Computed values

Crystal  Symmetry  Case  measured  Method  Remark  Result
TaFePtPd  I$\bar{4}$m2  -  -  r2SCAN meta-GGA  without LO-TO splitting  maximum zone-center phonon frequency (no LO-TO splitting) 187 cm^-1
zincblende AlN  -  +2% (001) biaxial strain  -  SevenNet-l3i5 (machine-learned potential)  -  E(ε) − E(0) 6.461 meV per atom; avg. in-plane stress (+ = tension) 4.722 GPa
HgBi$_{2}$F$_{8}$  C2/m  -  -  MGGAC  -  calculated electronic band gap 4.0 eV
CaNiRuGe$_{2}$  I$\bar{4}$m2  -  -  SCAN  -  density of states within about 0.2 eV of the Fermi energy 0.326 states/eV per atom
AlB$_{2}$  P6/mmm  -  -  DFT (PBEsol)  -  lowest optical-branch frequency at the BZ center (negative for an imaginary mode) 300.9 cm^-1
InB$_{3}$N$_{4}$  P$\bar{4}$3m  -1% (111) biaxial strain  -  GFN1-xTB (tight binding)  -  calculated electronic band gap 3.9 eV
BaLa  P$\bar{3}$m1  lattice parameters set to BaSr values  -  DFT (PBEsol)  -  average nearest-neighbor distance 3.986 Å; ⟨d$_{NN}$⟩ (La site, 12-fold coordination) 4.119 Å
Y3C  R-3m  -  -  DFT (PBEsol)  -  density of states within about 0.2 eV of the Fermi energy 1.073 states/eV per atom; mean carrier speed at the Fermi energy 1.930 10⁵ m/s; intraband plasma frequency ω$_{p}$ (isotropic average) 2.492 eV; in-plane Drude plasma frequency 2.418 eV; Drude ħω_p (c-axis component) 2.634 eV; bulk resistivity × MFP, directional mean 18.58 10⁻¹⁶ Ω m²
SrBi$_{2}$HfO$_{6}$  R3  3 GPa  -  SevenNet-l3i5 (machine-learned potential)  -  lowest optical-branch frequency at the BZ center (negative for an imaginary mode) 81.15 cm^-1
Y$_{2}$In$_{2}$GaN$_{5}$  R$\bar{3}$m  -  -  DFT (PBEsol)  -  volume 13 Å3/atom
ReIn  P6/mmm  -  -  SevenNet-0 (machine-learned potential)  -  single-crystal elastic constant C44 17.36 GPa; Voigt-Reuss-Hill Poisson ratio ν$_{VRH}$ 0.452; speed of sound (longitudinal, polycrystalline) 3.659 km/s; polycrystalline transverse sound velocity 1.086 km/s; θ$_{D}$ from elastic constants 131.9 K
Cs$_{2}$GeP$_{2}$  Ibam  (100) plane strained biaxially by -3.6%, remaining dimensions unchanged  -  r2SCAN meta-GGA  -  E(ε) − E(0) 19.05 meV per atom; avg. in-plane stress (+ = tension) -2.646 GPa
LiBaScP$_{2}$  I$\bar{4}$m2  -  -  r2SCAN meta-GGA  -  effective mass of electrons 0.46 m₀
BeCu$_{2}$PbSe$_{4}$  I$\bar{4}$2m  -  -  PET-OMAD-S (machine-learned potential)  -  compression modulus 61 GPa
Pb$_{2}$AlNbO$_{6}$  Fm$\bar{3}$m  -  -  DFT (PBEsol)  -  lowest optical-branch frequency at the BZ center (negative for an imaginary mode) 16.02 cm^-1; one-third of the trace of the high-frequency dielectric tensor 6.857; long-wavelength refractive index n$_{∞}$ averaged over polarisation directions 2.619; optical anisotropy Δn (n$_{e}$ − n$_{o}$) 0.000
VS  Pnma  -  volume 14.11 Å³/atom (diffraction)  r2SCAN meta-GGA  -  volume 13 Å3/atom
Ca$_{2}$Al$_{3}$GaTe$_{8}$  Pm  -  -  DFT (PBEsol)  -  lowest optical-branch frequency at the BZ center (negative for an imaginary mode) 33.74 cm^-1
Sn5Ge4Pb3  P3m1  -  -  r2SCAN meta-GGA  -  enthalpy of formation 0.1 eV atom⁻¹
delafossite AgAlO$_{2}$  R$\bar{3}$m  -1.6% (0001) biaxial strain  -  OFR2  -  calculated minimum direct energy gap 2.942 eV
2H-AlP  -  -1% (0001) biaxial strain  -  DFT-LDA  -  E(ε) − E(0) 2.484 meV per atom; avg. in-plane stress (+ = tension) -2.016 GPa
Sr$_{3}$SiO  Imma  -  -  r2SCAN+D3(BJ)  -  enthalpy of formation -1.5 eV atom⁻¹
K2HfTeO6  Fm-3m  -  -  MGGAC  -  calculated electronic band gap 3.7 eV
RbLiHfF$_{6}$  P312  -  -  SCAN+rVV10  doubtful  hole effective mass (harmonic mean over directions) 5.321 m₀
CsRbLi2SnSe4  P2  -  -  HSE06 hybrid DFT  -  lowest optical-branch frequency at the BZ center (negative for an imaginary mode) 24.53 cm^-1